First-principles data

## BaSrZr2O6 (space group No. 225), (111) in-plane biaxial strain of -0.8%
PBEsol results
lattice constant a: 8.300 angstrom
density ρ: 5.848 g/cc
⟨d_NN⟩: 2.244 angstrom
distance from barium to the closest atom in its first coordination shell: 2.920 angstrom
distance from Ba to its farthest first-shell neighbor: 2.949 angstrom
(111) out-of-plane strain: 0.659 %

## hcp Ru (space group P63/mmc)
EAM (force field) results
V/N: 13.6 Å^3/atom
experiment: volume = 13.57 Å³/atom (diffraction)

## NiB (space group Cmcm), +1.5% uniaxial strain along [001]
PBEsol results
lowest optical-branch frequency at the BZ center (negative for an imaginary mode): 201.3 1/cm

## KMnS2 (space group No. 15), -0.8% uniaxial strain parallel to [100]
PBEsol results
magnetic moment: 0.50 μ_B/atom

## wolframite indium tantalate
CHGNet 0.3.0 (machine-learned potential) results
V/N: 12.5 Å^3/atom
experiment: volume = 11.98 Å³/atom (diffraction)

## HfAuGa (space group No. 187), (0001) in-plane biaxial strain of +4.5%
PBEsol results
density of states within about 0.2 eV of the Fermi energy: 0.471 states/eV per atom

## In3AlN4 (space group No. 6), (100) in-plane biaxial strain of -1.5%
r2SCAN+D4 results
hole effective mass m_h* harmonically averaged over directions: 0.279 m_0

## Li5PS4Cl2 (space group No. 38), (001) in-plane biaxial strain of -0.5%
GLLB-SC results
CBM effective mass: 1.20 m_0

## Ga6P4SbAs (space group No. 6)
PET-MAD-S 1.6+D3(BJ) (machine-learned potential) results
lowest optical-branch frequency at the BZ center (negative for an imaginary mode): 53.23 1/cm

## CdMg2Sb2 (space group No. 164)
WC results
formation energy from the elements: -0.20 eV atom⁻¹

## Au10SnBi (space group No. 5)
PBE results
lattice constant a: 10.18 angstrom
b: 5.210 angstrom
c: 9.224 angstrom
density ρ: 16.40 g/cc
⟨d_NN⟩: 2.909 angstrom
conventional-cell β: 108.0 °

## WMoSSe3 (space group P3m1), +1.5% biaxial strain in the (0001) plane
HSE06@PBE results
calculated bandgap: 0.91 eV

## buetschliite (K2CaC2O6), (0001) in-plane biaxial strain of +3%
MACE-MPA-0 (machine-learned potential) results
V/N: 15.0 Å^3/atom
experiment: unstrained K2CaC2O6 (R-3m): volume = 13.80 Å³/atom (diffraction)

## Ba2ZrTiO6 (space group No. 123)
PBEsol results
formation energy from the elements: -3.29 eV atom⁻¹

## MnNi3 (space group No. 221), same cell size and shape as MnPt3
PBE results
magnetic moment: 1.39 μ_B/atom
experiment: unstrained MnNi3 (Cu3Au type, Pm-3m): saturation moment per atom = 1.1 μB (0 K, ordered state)

## Pb2HfZrO6 (space group No. 160), +1% [11-20] uniaxial strain, lateral dimensions fixed
MACE-MPA-0 (machine-learned potential) results
strain-induced change in total energy: 1.074 meV/atom
σ (uniaxial, tension positive): 2.252 GPa